How well do first-principles methods describe Er2Al3Si2 (C2/m)?

Volume
- experiment: 18.46 Å³/atom (diffraction)
- calculated, r²SCAN: 18.48 Å³/atom